Simulation summary

Calculations on Ag1 Cl6 Cs2 Ir1 (space group P$\bar{3}$m1) with PET-OMAD-S (machine-learned potential) (remark: without LO-TO splitting) yield an ω<sub>max</sub>(Γ) of 314 cm⁻¹. Calculations on Si<sub>3</sub>C<sub>2</sub> (space group Cm, monoclinic) ((001) plane strained biaxially by -1.6%) with PBEsol (remark: without LO-TO splitting) yield an ω<sub>max</sub>(Γ) of 1002 cm⁻¹. Calculations on Li<sub>2</sub>GeMoN<sub>4</sub> (space group I-4, tetragonal) ((001) plane strained biaxially by +1%) with HSE06 (remark: without LO-TO splitting) yield an ω<sub>max</sub>(Γ) of 959 cm⁻¹. With PBEsol, we obtain for MgSiO<sub>3</sub> (space group R32, rhombohedral) (remark: without LO-TO splitting) an ω<sub>max</sub>(Γ) of 816 cm⁻¹. Experiment gives MgSiO3 (R-3) a highest zone-centre phonon of 802 cm⁻¹ (powder, 293 K, Raman spectroscopy). Calculations on Ga3P2As (space group I-4m2) (-1% biaxial strain in the (001) plane) with GFN1-xTB (tight binding) (remark: without LO-TO splitting) yield an ω<sub>max</sub>(Γ) of 333 cm⁻¹. Calculations on PdLaGe<sub>2</sub>Si (space group I4mm, tetragonal) ((100) plane strained biaxially by +1%) with MACE-MPA-0 (machine-learned potential) (remark: without LO-TO splitting) yield an ω<sub>max</sub>(Γ) of 296 cm⁻¹. Calculations on intermetallic Ta<sub>3</sub>Cu (space group Cmmm, orthorhombic) with PBEsol (remark: without LO-TO splitting) yield an ω<sub>max</sub>(Γ) of 214 cm⁻¹. With r2SCAN, we obtain for SnGaTlHgBr<sub>4</sub> (space group Cm, monoclinic) (remark: without LO-TO splitting) an ω<sub>max</sub>(Γ) of 132 cm⁻¹. With r2SCAN, we obtain for Bi1 I6 In1 Rb2 (space group R$\bar{3}$) (remark: without LO-TO splitting) an ω<sub>max</sub>(Γ) of 110 cm⁻¹. Calculations on the calcium gold phosphide CaAuP (space group P6<sub>3</sub>/mmc, hexagonal) with PET-OMAD-S (machine-learned potential) (remark: without LO-TO splitting) yield an ω<sub>max</sub>(Γ) of 262 cm⁻¹. With PBEsol, we obtain for chalcopyrite GaAgTe<sub>2</sub> (+2.4% shear deformation between [100] and [001]) (remark: without LO-TO splitting) an ω<sub>max</sub>(Γ) of 201 cm⁻¹. With GAM, we obtain for Cd<sub>3</sub>BeTeS<sub>3</sub> (space group R3m, rhombohedral) (at the lattice parameters of BeHg<sub>3</sub>TeS<sub>3</sub>) (remark: doubtful: this method may have relaxed the cell to another structure than the given one; without LO-TO splitting) an ω<sub>max</sub>(Γ) of 405 cm⁻¹. Calculations on rhombohedral Bi2Te3 (space group R-3m) (-1.5% uniaxial strain along [11-20]) with r²SCAN+D3(BJ) (remark: without LO-TO splitting) yield an ω<sub>max</sub>(Γ) of 148 cm⁻¹. As measured, unstrained Bi2Te3 (tetradymite, R-3m) has a highest zone-centre phonon of 134 cm⁻¹ (Raman spectroscopy). With PET-MAD-S 1.6 (machine-learned potential), we obtain for alpha-WP<sub>2</sub> (-3% [100] uniaxial strain) (remark: without LO-TO splitting) an ω<sub>max</sub>(Γ) of 468 cm⁻¹. In experiments on unstrained WP2 (C2/m), the highest zone-centre phonon is 508 cm⁻¹ (single crystal, Raman scattering). With PBEsol, we obtain for SbScF<sub>6</sub> (space group R-3, rhombohedral) (remark: without LO-TO splitting) an ω<sub>max</sub>(Γ) of 578 cm⁻¹. Calculations on Ca<sub>4</sub>Cd<sub>2</sub>SbAsBi<sub>2</sub> (space group Cm, monoclinic) (at the lattice parameters of Ca<sub>4</sub>Zn<sub>2</sub>SbAsBi<sub>2</sub>) with PET-MAD-S 1.6 (machine-learned potential) (remark: without LO-TO splitting) yield an ω<sub>max</sub>(Γ) of 251 cm⁻¹.